Computed values

Formula, Symmetry, Case, Method, Remark, Magnetic moment per atom [μB per atom], experiment
Co3Cu6Ni2Ru3, Amm2, -, N12, -, 0.23, -
Co2CsP2 (100) surface, I4/mmm, slab thickness = 7.3 Å, PBEsol, -, 0.11, -
Co3Fe2, R-3m, -, HSE06, -, 2.32, -
MnRh3Sc2 (010) surface, Cmmm, slab thickness = 19.7 Å, PBEsol, -, 0.72, -
KCrO2, P63/mmc, -, r²SCAN+rVV10, not the ground state, 0.75, -
Fe5CoPt4, Pmmm, -, PBEsol+SOC, -, 1.67, -
Cd2EuSb2, P-3m1, -, HSE06, -, 1.40, "saturation moment per atom = 1.4 μB (trigonal, single crystal, in a saturating field, 2 K, isothermal magnetisation)"
Ni8Pt (100) surface, I4/mmm, slab thickness = 3.7 Å, r²SCAN, doubtful, 0.80, -
Ag2Cr2S6Sb (010) surface, C2/m, slab thickness = 5.4 Å, LDA, -, 0.45, -
CoFeSi2Sr, -, "film with its surfaces parallel to the (100) planes, ≈12-Å-thick layer", r²SCAN, doubtful, 0.35, -
MnNi2Zn, I4/mmm, -, PBEsol, -, 1.00, -
Se8V3W, Cm, -, r²SCAN+D3(BJ), -, 0.22, -